DFT results

DFT (LDA) predicts that V₄Se₇S (P3m1, no. 156) (antiferromagnetic order between adjacent (0001) planes) has a net magnetic moment μ of 0.00 μB/atom.
rev-vdW-DF2 predicts that GeAsSe (Pnna) has a V/N of 25.8 A^3/atom. In experiments on GeAsSe (Pnna), the volume is 24.94 Å³/atom (diffraction).
DFT (r2SCAN) gives MnPd4 (P-1) (+1% uniaxial strain along [010]) a V/N of 15.0 A^3/atom.
MACE-MPA-0 (machine-learned potential) gives Nb2TiGeC4 (P3m1) a V/N of 13.1 A^3/atom.